Computed values

Formula	Theory	Calculated minimum direct band gap [eV]	Calculated fundamental gap including spin–orbit effects [eV]	measured
alpha-germanium monosulfide	HSE06 hybrid DFT	0.77	0.49	smallest direct gap = 1.6 eV (single crystal, room-temperature absorption), band gap = 1.8 eV (orthorhombic)